ZrTi4NbN6 in P3m1, neutral N vacancy (site 4 of 6), 48-atom cell, from the pure elements by PET-OMat-S (machine-learned potential) (remark: doubtful: the cells may differ in a second way, such as a distortion that only some of them made, so their differences needn't come from the stated change) => formation energy 2.58 eV
(11$\bar{2}$0) ordered V$_2$Ge$_{0.5}$Si$_{0.5}$N surface in No. 187, 7.3 Å thick film by r2SCAN+D3(BJ)-ATM+SOC => density of states within about 0.2 eV of the Fermi level 0.776 states/eV per atom
zinc aluminate spinel, Mo substitutional on Al ($\mathrm{Mo_{Al}}$), 1 in every 8 substituted by HSE06 => substitution energy 4.54 eV
InAl$_2$NAs$_2$ in No. 119, neutral As vacancy ($\mathrm{V_{As}}$), 30-atom supercell by PBEsol => net spin moment of the cell 0.972 μB, largest spin moment on one atom 0.043 μB
WNi$_2$Ru$_2$ in No. 12 by RPA@r2SCAN => energy of mixing from WNi4 and WRu4 in the I4/m structure 44.10 meV/atom
Co$_3$Ga$_2$SnGe in No. 15 by SOGGA => density of states within about 0.4 eV of the Fermi level 0.614 states/eV per atom, spin polarisation near the Fermi level -5.20 %, largest spin moment on one atom 0.474 μB
niobium hemicarbide (Nb$_2$C) in No. 164, (10$\bar{1}$0) facet, 13.5 Å thick film by PBEsol => calculated band gap 0.00 eV; vs expt.: bulk NbC0.5 (alloy, orthorhombic): band gap = 0 eV (a metal, no gap)
(100) Ni$_4$Al surface in No. 74, 7.6 Å thick film by PBEsol => density of states within about 0.2 eV of the Fermi level 1.331 states/eV per atom, spin polarisation near the Fermi level -29.83 %, largest spin moment on one atom 0.250 μB
SrCa$_2$WN$_4$ in No. 31, Ag substitutional on Sr ($\mathrm{Ag_{Sr}}$), 1 in every 4 substituted by HSE06 => calculated widest gap near the Fermi level 2.646 eV, calculated gap between filled and empty levels 0.683 eV, net spin moment of the cell 1 μB, largest spin moment on one atom 0.282 μB
Sr2Sb2O7 in Imma, neutral Sb vacancy (site 1 of 2), 44-atom cell by PBEsol (remark: doubtful: two programs disagree under PBEsol) => largest spin moment on one atom 0.919 μB
UPtGe in No. 44 by PBEsol => volume 18.7 Å³/atom; vs expt.: volume = 19.36 Å³/atom (diffraction)
(10$\bar{1}$0) LiOsF$_6$ surface in No. 148, 4.6 Å thick film by HISS => largest spin moment on one atom 1.754 μB
ScHfPt$_4$In$_2$ in No. 187, W substitutional on Hf ($\mathrm{W_{Hf}}$), 1 in every 4 substituted by PET-OMat-S (machine-learned potential) => substitution energy 3.58 eV
Ca$_5$Mg in No. 187, Al substitutional on Mg ($\mathrm{Al_{Mg}}$), 1 in every 4 substituted by PET-OMat-S (machine-learned potential) => substitution energy -0.32 eV
(100) Ruddlesden-Popper Rb$_3$Cd$_2$Cl$_7$ surface, 7.8 Å thick film by LDA => ionization energy 6.09 eV
(001)-oriented MnSc3C3 surface in Cmcm, film thickness 9.3 Å by PET-OMat-S (machine-learned potential) => surface energy 1.27 J/m2
Ti$_4$NiGaN$_2$ in No. 187, In substitutional on Ga ($\mathrm{In_{Ga}}$), 1 in every 4 substituted by r2SCAN => density of states within about 0.4 eV of the Fermi level 0.606 states/eV per atom
Au3In3Sb in R-3 by PBEsol => density of states within about 0.4 eV of the Fermi level 0.370 states/eV per atom
Mg$_4$Pt$_2$GaSi in No. 187, neutral Pt vacancy ($\mathrm{V_{Pt}}$) (next to 3 Ga), 32-atom host supercell, chemical potentials taken from the elemental phases by optB88-vdW (remark: doubtful: it includes the strain energy of another functional's geometry) => formation energy 3.56 eV
VSe2, Cl substituting for Se in a sheet, 1 in 24 by LDA (remark: doubtful) => work function 5.67 eV
CaAu$_2$GaGe in No. 129 by HSE06 => density of states within about 0.4 eV of the Fermi level 0.351 states/eV per atom
(001) Au$_4$Si surface in No. 20, 11.7 Å thick film by PBEsol => surface energy 0.92 J/m2
In3Ga5P7As in Cm by HSE06 => calculated widest gap near the Fermi level 1.757 eV, calculated gap between filled and empty levels 1.757 eV
(10$\bar{1}$0) LaC$_8$ surface in No. 191, 8.6 Å thick film by HSE06 => calculated band gap 0.00 eV